Computed values

Tl2TeCl6 (space group Fm-3m), +2% uniaxial strain along [001] by GW (G₀W₀@PBE) => calculated band gap 3.3 eV
ScBiO3 (space group R3c, #161), same cell size and shape as BiFeO3 by optB86b-vdW => calculated band gap 3.1 eV
Al2BN3 (space group P3m1, #156) by hybrid DFT (HSE06) => calculated band gap 5.6 eV
GeSi4 (space group R-3m, #166) by PBE0 => calculated band gap 1.8 eV; vs experiment: Si0.8Ge0.2 (alloy, amorphous): optical gap 1.62 eV (film, hydrogenated (a-Si1-xGex:H), glow discharge)
InAl5Sb6 (space group P31m, #157) by GLLB-SC => calculated band gap 1.6 eV
SrCaSn2O6 (space group P4/mmm) by DFT (r2SCAN) => calculated band gap 2.4 eV
Ca3AsCl3 (space group Pm-3m) by DFT (r2SCAN) => calculated band gap 2.2 eV
ferroelectric orthorhombic HfO2 by HSE06@PBE => calculated band gap 6.3 eV; vs experiment: HfO2 (phase not stated): band gap 5.8 eV (approximate value)
AlGa6As6Sb (space group Cm, #8), under 2 GPa pressure by DFT-PBE => calculated band gap 0.5 eV
TiGeSiO6 (space group P2, #3) by DFT-PBEsol => calculated band gap 4.2 eV
3C-SiC (space group F-43m, #216), +2.25% (110) biaxial strain, out-of-plane dimension fixed by DFT-PBE => calculated band gap 1.3 eV; vs experiment: unstrained SiC (β (cubic, 3C), F-43m): band gap 2.3 eV
Ni2GeSi (space group P2_1/m, #11) by revTPSS => calculated band gap 0.0 eV
Al6GaInN8 (space group Pm, #6), +2.4% axial strain along [010] at fixed cross-section by DFT-PBEsol => calculated band gap 2.5 eV
MnBr2 (space group C2/m, #12), same cell size and shape as MnCl2 by DFT (LDA) => calculated band gap 0.4 eV; vs experiment: MnBr2 (P-3m1): band gap 4.4 eV (film, 1 layer, 1.7 K, scanning tunnelling spectroscopy)
GaIn2P3 (space group I-4m2, #119), under biaxial strain of -1% in the (110) plane by TASK => calculated band gap 2.0 eV
NbZrHfN3 (space group Imm2, #44), under biaxial strain of +1.6% in the (001) plane by PW91 => calculated band gap 0.0 eV
Pt2Ge3 (space group Pnma) by DFT (r2SCAN) => calculated band gap 0.0 eV
Cu4Pt (space group R-3m, #166), under biaxial strain of +1.5% in the (0001) plane by DFT (r2SCAN) => calculated band gap 0.0 eV
α-NaMnO2 (space group C2/m) by DFT (r2SCAN) (remark: not the ground state) => calculated band gap 1.3 eV
Cd7S6Se (space group R3m) by DFT (LDA) => calculated band gap 0.5 eV
Fe3O5 (space group Amm2, #38), applied [010]–[100] shear of +1.5% by DFT-PBE => calculated band gap 0.0 eV
W2NbTaSe8 (space group Pmm2, #25), -3.6% (010) biaxial strain, out-of-plane dimension fixed by r2SCAN+D3(BJ) => calculated band gap 0.0 eV
AlGa3N4 (space group Pm, #6) by DFT (LDA) => calculated band gap 2.4 eV; vs experiment: Al0.25Ga0.75N (alloy, amorphous): optical gap 4.1 eV (film, from transmission cutoff near 300 nm, UV-visible transmission)
KScTi2O6 (space group P4/mmm) by hybrid DFT (HSE06) => calculated band gap 2.8 eV
PdPt3Co4 (space group Pmmm, #47), under 4 GPa pressure by DFT (LDA) => calculated band gap 0.0 eV
RhRu (space group C2, #5), under biaxial strain of -0.5% in the (010) plane by DFT-PBE => calculated band gap 0.0 eV
Ta2LiRbO6 (space group Pmm2, #25) by DFT-PBE => calculated band gap 2.2 eV
GaBiO4 (space group P3121), -1.5% biaxial strain in the (0001) plane by HSE06@PBE => calculated band gap 2.3 eV
WZrHfSe6 (space group P3m1, #156) by rSCAN => calculated band gap 0.0 eV
ZrOS (space group F-43m, #216) by GW (G₀W₀@PBE) => calculated band gap 1.8 eV
LaLuTaNbO8 (space group P2), +2% biaxial strain in the (010) plane, other dimensions held by PBE0@PBE => calculated band gap 6.2 eV
NiIr2TiSi4 (space group Pm, #6) by DFT-PBE => calculated band gap 0.0 eV